Simulation summary

We ran r²SCAN+rVV10 on cubic BaPbO3 (Pm-3m) and found that its average volume per atom is 16 Å^3/atom. Experimentally, BaPbO3 (C2/m) has a volume of 15.47 Å³/atom (diffraction). When La2 Po1 Sn1 (R-3m, No. 166) (spin-restricted) is calculated with r²SCAN, the formation energy from the elements is -1.3 eV atom⁻¹. We ran r²SCAN+rVV10, from the Fermi surface on Cl2 Cs1 Ge1 La2 (P-3m1, No. 164) and found that its ⟨ħω_p⟩ is 2.73 eV. When Ag1 C1 N1 S1 (C2/m, No. 12) is calculated with HSE, the calculated lowest direct bandgap is 3.80 eV. When Ag1 As1 Mo1 O6 (Pca21, No. 29) is calculated with r²SCANh, the calculated energy gap is 2.6 eV. When Ge2 Li2 Sr1 (I4/mmm, No. 139) is calculated with r²SCAN with the coupling to phonons, the r2SCAN Sommerfeld coefficient is 5.12 mJ/(mol K²). We ran r²SCAN with the coupling to phonons on Ra1 Sr4 (I4/m, No. 87) and found that its r2SCAN Sommerfeld coefficient is 19.78 mJ/(mol K²). We ran r²SCAN+rVV10 on Ag2 As1 Ba1 Ga1 (I4mm, No. 107) and found that its net magnetic moment μ is 0.0 Bohr magnetons per atom. We ran r²SCAN, of the electrons alone, at long wavelengths on O5 Sc2 Zr1 (P-1, No. 2) and found that its optical refractive index is 2.132 and its refractive index anisotropy (Δn) is 0.069. When ordered Rb0.75Na0.25Ge (P-4m2, No. 115) is calculated with HSE, the calculated lowest direct bandgap is 0.91 eV. We ran anisotropic Eliashberg theory in r²SCAN on TlPb6S7 (R-3) and found that its r2SCAN superconducting critical temperature from the anisotropic Eliashberg equations is 6.4 K. We ran r²SCAN, for the best-conducting or the mean polarisation on Hf1 Mg2 Ru2 (I4/mmm, No. 139) (remark: above a zero of ε1 at 2.38 eV that is too damped to count) and found that its lowest plasmon energy for the most conductive or the average polarisation is 12.44 eV. When B1 C5 Ca1 (Amm2, No. 38) is calculated with r²SCAN, the net magnetic moment μ is 0.0 Bohr magnetons per atom. We ran GGA-PBEsol on GaSi2N2 (P-3m1) and found that its average volume per atom is 14 Å^3/atom. We ran r²SCAN+rVV10 on Pb7 Se2 Ta1 (P3m1, No. 156) (wavelength: 633, thickness: 10) and found that its lowest principal plasma energy is 3.80 eV. We ran r²SCAN+rVV10 on Hf3 Hg5 Zr1 (I4mm, No. 107) and found that its formation energy from the elements is -0.1 eV atom⁻¹. When YNiSi2 (Cmcm) (wavelength: 633, thickness: 10) is calculated with PBEsol, from the optical spectrum, the plasma frequency of the conduction electrons is 4.77 eV. We ran r²SCAN on Li6PdSi2 (P3m1) and found that its net magnetic moment μ is 0.0 Bohr magnetons per atom. When LiAgSr2O4 (P4/mmm) is calculated with HSE, the calculated lowest direct bandgap is 2.32 eV. We ran GGA-PBEsol on rocksalt HoBi and found that its fully quasi-harmonic average linear thermal expansivity at 300 K using the PBEsol functional is 11.7 ×10⁻⁶ K⁻¹ and its degree of cancellation of the positive part of the thermal expansion by negative-γ phonon modes at 300 K with the PBEsol functional is 1 %. In the lab, HoBi (Fm-3m) shows a linear thermal expansion coefficient of 10.5 10⁻⁶/K (300 K). We ran r²SCAN on K3Al2V3O12 (Ia-3d) and found that its average volume per atom is 12 Å^3/atom. When Mg1 Nb2 O4 (Pmma, No. 51) (temperature: 300) is calculated with Boltzmann equation in PET-MAD, on a structure that the potential relaxed and DFT didn't, the orientationally averaged κph at T = 300 K from the BTE with MLIP force constants is 23.18 W m⁻¹ K⁻¹, the maximum directional lattice thermal conductivity κ_lat at T = 300 K (BTE with MLIP force constants) is 33.99 W m⁻¹ K⁻¹, the smallest principal value of the MLIP-based BTE lattice thermal conductivity tensor at 300 K is 7.92 W m⁻¹ K⁻¹, the κL anisotropy (max/min) at 300 K from the phonon BTE with an ML potential is 4.29, the MLIP-BTE average κ_lat at 300 K with no isotope scattering is 23.48 W m⁻¹ K⁻¹ and the average phonon broadening relative to mode frequency at 300 K from the BTE with a machine-learning force field is 0.8 %. We ran r²SCAN on Cr1 H5 Ni1 Ti3 (Imm2, No. 44) and found that its net magnetic moment μ is 0.0 Bohr magnetons per atom. When HfGeTe (P4/nmm) is calculated with r²SCAN, the formation energy from the elements is -0.8 eV atom⁻¹.